Calculated properties

calcite-type FeBO<sub>3</sub> by PBE+D3 (remark: D3 may have made this false; in its own antiferromagnetic order) => net moment 0.0 μB/atom
Heusler Ru<sub>2</sub>MnSi by MS2 => volume 13 Å³/atom
rock salt NaBr in Fm-3m by LAK => energy of formation -1.8 eV/atom; vs experiment: formation enthalpy -361 kJ/mol (cubic, 298 K)
Zr-Pd compound ZrPd in Cmcm by HSEsol => volume 18 Å³/atom
inverse spinel Fe<sub>3</sub>O<sub>4</sub> by LDA => calculated band gap 0.0 eV
IrS<sub>2</sub> (iridium sulfide) in Pnma by PBE => lattice constant a 20.029 Å, lattice constant c 5.680 Å; vs experiment: a = 19.791, b = 3.567, c = 5.624 Å (diffraction, on the paper's own axes)
D019 YAl<sub>3</sub> in P6<sub>3</sub>/mmc by r2SCAN => volume 20 Å³/atom
rhombohedral TiF<sub>3</sub> by HSE06+D3 => spin moment of Ti 0.72 μB
NaCl-type CaSe by HSEsol => isotropic shear modulus 36.6 GPa, isotropic Young's modulus 89.5 GPa, isotropic Poisson's ratio 0.222, elastic constant C11 121 GPa, elastic constant C12 19.8 GPa, elastic constant C13 19.8 GPa
α-BiB<sub>3</sub>O<sub>6</sub> in C2 by revPBE, Reuss's bound, as under hydrostatic pressure (remark: it relaxed far from the starting structure) => bulk modulus 30 GPa; vs experiment: bulk modulus 38 GPa (high-pressure powder XRD)
EuBiW<sub>2</sub>O<sub>9</sub> (europium bismuth tungsten oxide) in Pnma by B3LYP => net moment 0.5 μB/atom
rock salt YbTe by optB88-vdW => elastic constant C33 109 GPa, elastic constant C44 19.7 GPa, elastic constant C66 19.7 GPa